Computed values

Compound  Space group  System  Functional  Result  experimental value
HfTiO4  #31  +2.25% shear strain between [001] and [010]  DFT-PBE  mean distance to the nearest neighbour 1.898 Å; shortest distance from O to its first shell of neighbours 1.799 Å; longest distance from O to its first shell of neighbours 2.092 Å  -
cubic perovskite CaMnO3  -  -  DFT (r2SCAN)  largest spin moment on one atom 2.651 μB  CaMnO3 (perovskite, Pnma): ordered moment 2.6 μB (for Mn, neutron diffraction)
rock salt NaF  -  -1% biaxial strain in the (001) plane  HSE06@PBE  calculated smallest direct gap 8.834 eV  unstrained NaF (Fm-3m): band gap 11.5 eV (approximate)
NaO  #189  -  DFT-PBE  volume 13 Å³ per atom  volume 12.48 Å³/atom (diffraction)
half-Heusler ZrNiSn  -  -2% biaxial strain in the (001) plane  GW (G0W0@PBE)  calculated band gap 1.0 eV  unstrained ZrNiSn (half-Heusler, F-43m): band gap 0.5 eV (single crystal, angle-resolved photoemission spectroscopy)
SnSe2  -  2D slab, +2.4% biaxial strain in its plane  DFT (r2SCAN)  lowest optical phonon at the zone centre (negative if imaginary) 110.7 cm⁻¹  -
Co2PI  #187  at 15 GPa  revTPSS  density of states within about 0.2 eV of the Fermi level 0.655 states/eV per atom; mean Fermi velocity 3.429 10⁵ m/s  -
ScBN2  #146  -  PBE+D3(BJ)  electron effective mass 0.42 electron masses  -
CsNbSe3  #221  -  SevenNet-0 (machine-learned potential)  shear modulus (Hill average) 22.12 GPa; Young's modulus (Hill average) 58.77 GPa; elastic constant C11 97.98 GPa; elastic constant C12 36.59 GPa; elastic constant C44 17.73 GPa; Poisson's ratio (Hill average) 0.328  -
cubic SbNa3  Fm-3m  -  PBE+D3(BJ)  calculated smallest direct gap 0.678 eV  SbNa3 (hexagonal, Na3As type, P63/mmc): band gap 1.1 eV (n-type)
alpha-quartz SiO2  #154  +2.4% uniaxial strain along [0001]  DFT-PBEsol  lattice constant a 4.955 Å; lattice constant c 5.584 Å; density 2.521 g/cm³; mean distance to the nearest neighbour 1.621 Å; shortest distance from Si to its first shell of neighbours 1.621 Å; longest distance from Si to its first shell of neighbours 1.625 Å  unstrained SiO2 (P3221): a = 4.913, c = 5.405 Å (diffraction); unstrained SiO2 (α-quartz (low quartz), P3121): density 2.65 g/cm³
LiAg3Cl4  #215  -3% biaxial strain in the (001) plane, other dimensions held  GFN1-xTB (tight binding)  energy relative to the unstrained cell 11.52 meV/atom; mean in-plane stress, positive in tension -2.680 GPa  -
Mg7Li  #187  -0.5% biaxial strain in the (0001) plane  vdW-DF-C09  volume 22 Å³ per atom  -
AuIn5Se8  #216  -  DFT (r2SCAN)  volume 26 Å³ per atom  -
Sr2NiSn2O7  #113  -  DFT (r2SCAN)  magnetic moment 0.0 μB per atom  -
Ti2Si3C5  P3m1  +1% uniaxial strain along [0001]  DFT-PBEsol  energy relative to the unstrained cell 1.089 meV/atom; uniaxial stress, positive in tension 3.079 GPa  -
LaB6  Pm-3m  -3% biaxial strain in the (111) plane  PET-MAD-S 1.6 (machine-learned potential)  volume 10 Å³ per atom  unstrained LaB6 (Pm-3m): volume 10.26 Å³/atom (diffraction)
Ru3Ir  #164  -2% biaxial strain in the (11-20) plane  DFT (r2SCAN)  lattice constant a 2.684 Å; lattice constant c 16.88 Å; density 15.37 g/cm³; mean distance to the nearest neighbour 2.596 Å; shortest distance from Ir to its first shell of neighbours 2.629 Å; longest distance from Ir to its first shell of neighbours 2.753 Å  -
hexagonal close-packed Zr  -  -  DFT-PBEsol  density 6.737 g/cm³; mean distance to the nearest neighbour 3.153 Å; lattice constant a 3.184 Å; lattice constant c 5.123 Å; mean distance from the Zr site to its 12 nearest neighbours 3.168 Å  density 6.5 g/cm³ (α), a = 3.23, c = 5.15 Å (hcp, polycrystal, 97.6% purity, textured)
Pb2SnTiO6  P4mm  -  DFT (r2SCAN)  electron effective mass 0.53 electron masses  -
InBSb2  #115  +2% biaxial strain in the (001) plane  DFT-PBE  lowest optical phonon at the zone centre (negative if imaginary) 47.86 cm⁻¹  -
HfZrO4  #50  -  DFT-PBEsol  calculated smallest direct gap 4.288 eV  -
ZrVS4  -  2D slab  DFT-PBEsol  magnetic moment 0.2 μB per atom  -
GaAl3Sb4  #115  -  DFT (LDA)  bulk modulus 56 GPa  -
BaCaGa2Bi2  #10  -  PET-MAD-S 1.6 (machine-learned potential)  volume 31 Å³ per atom  -
Cd3SSe2  #164  -  DFT (LDA)  volume 21 Å³ per atom  -
Pt8SiGe3  P-6m2  -  DFT-PBE  density of states within about 0.4 eV of the Fermi level 0.472 states/eV per atom  -
ZnSiO3  #72  -2% biaxial strain in the (100) plane  DFT-PBEsol  hole mass (harmonic mean over directions) 4.315 m_e; energy relative to the unstrained cell 2.921 meV/atom; mean in-plane stress, positive in tension -1.420 GPa  -
Ta  Im-3m  -  DFT (LDA)  bulk modulus 217 GPa  bulk modulus 197 GPa (polycrystal, 293 K)
Zr2WMoN4  #8  -  PET-OMAD-S (machine-learned potential)  volume 11 Å³ per atom  -
NiW2  Fm-3m  -  AM05  volume 15 Å³ per atom  -
Bi5SbTe9  -  2D slab  optB88-vdW  electron affinity 4.6 eV  -